Task: estimate the r²SCAN+SOC result for TiNb3C2N2 [I4/mmm].
Answer: calculated band gap 0.00 eV

Q: What does LDA give for kesterite Ag2ZnSiS4 (ε_[110] = +0.8%, uniaxial)?
A: The calculated band gap is 1.37 eV.
When unstrained Ag2ZnSiS4 (Pc) is measured, the optical gap is 3.28 eV.

Task: estimate the B3PW91 result for kesterite-type Cu2ZnSnSe4 ((001) biaxial strain, ε = +2%).
Answer: calculated band gap 0.92 eV
When unstrained Cu2ZnSnSe4 (tetragonal (kesterite or stannite), I-4) is measured, the band gap is 0.95 eV (300 K, spectroscopic ellipsometry).

Q: What does PBEsol give for SrSn4 [I4/mmm, tetragonal]?
A: The bulk modulus is 43 GPa.

Q: What does HSE06 give for CuSn2 [Fm-3m, cubic] (using the PdSn2 cell parameters) (remark: doubtful)?
A: The density of states within about 0.2 eV of the Fermi level is 0.464 states/eV per atom and the mean Fermi velocity is 11.52 10⁵ m/s.

Task: estimate the PBEsol result for Y3Ga [P4/mmm, tetragonal].
Answer: resistivity from phonons at 300 K (in the basal plane) 68.31 μΩ cm, resistivity from phonons at 300 K (along c) 58.46 μΩ cm, electron-phonon coupling constant λ 0.635 and electrons' mean free path at 300 K 2.421 nm

Q: What does PBEsol give for AgGa2Ge [P4/mmm, tetragonal] (using the MgGa2Ge cell parameters)?
A: The mean distance to the nearest neighbour is 2.916 Å and the mean distance from the Ag site to its 12 nearest neighbours is 2.942 Å.

Task: estimate the r²SCAN+SOC result for ordered Hf1.5Zr0.5Sn [P-4m2, tetragonal].
Answer: density of states within about 0.2 eV of the Fermi level 0.661 states/eV per atom